DFT results

Crystal & Space group & System & Functional & Result & experiment \\
\hline
ZrMo2ReS8 & P3m1, trigonal & - & PBE+D3(BJ) & volume 18.2 Å³ per atom & - \\
Al4PSb2As & Pm, monoclinic & - & PBEsol & hole mass (harmonic mean over directions) 0.320 m_e; shear modulus (Hill average) 34.57 GPa; Young's modulus (Hill average) 87.95 GPa; Poisson's ratio (Hill average) 0.272; Vickers hardness (empirical estimate) 5.220 GPa & - \\
Li2WO3 & C2/c & on the lattice of Li2CrO3 & PBE & calculated band gap 0.00 eV & - \\
Ti3GeO8 & Pm, monoclinic & ε_[010] = +1%, uniaxial & PET-OMAD-S (machine-learned potential) & volume 16.2 Å³ per atom & - \\
V2Sn2S7Se & P3m1, trigonal & - & PBE+D3(BJ) & lattice constant a 3.496 Å; lattice constant c 22.62 Å; density 4.459 g/cm³; mean distance to the nearest neighbour 2.479 Å; shortest distance from Sn to its first shell of neighbours 2.537 Å; longest distance from Sn to its first shell of neighbours 2.539 Å & - \\
InGaSe2 & I4cm, tetragonal & - & rev-vdW-DF2 & volume 25.9 Å³ per atom & - \\
In2GaAl3N6 & Cm, monoclinic & - & LDA & volume 11.9 Å³ per atom & - \\
B1 lithium bromide & - & - & PBE & volume 20.9 Å³ per atom & volume = 20.81 Å³/atom (diffraction) \\
Ga2SeS & - & sheet, biaxial strain ε_∥ = +2% & PBEsol & lowest optical phonon at the zone centre (negative if imaginary) 60.40 cm⁻¹ & - \\
MgTiO3 & I4/mcm & - & PBE+U & calculated smallest direct gap 2.789 eV & MgTiO3 (geikielite, R-3): band gap = 3.7 eV \\
ThBiSe & P4/nmm, tetragonal & fixed ThSbSe cell & PBEsol & lowest optical phonon at the zone centre (negative if imaginary) 54.93 cm⁻¹ & - \\
HfTa4C5 & C2/m & +3% shear strain between [010] and [001] & LAK & calculated band gap 0.00 eV & - \\
WO2Cl & P4/mmm, tetragonal & ε_biax = +1.6% in the (001) plane & LDA & calculated band gap 0.00 eV & - \\
ZnSiO3 (zinc metasilicate) & Imm2, orthorhombic & ε_biax = +1% in the (010) plane & PBEsol+D3 & hole mass (harmonic mean over directions) 0.958 m_e & - \\
Sc2AsPO8 & I-4m2, tetragonal & ε_biax = -0.75% in the (001) plane & r2SCAN & strain normal to the (001) plane 0.468 % & - \\
NaGaS2 & I4/mcm & - & PBEsol & volume 19.7 Å³ per atom & - \\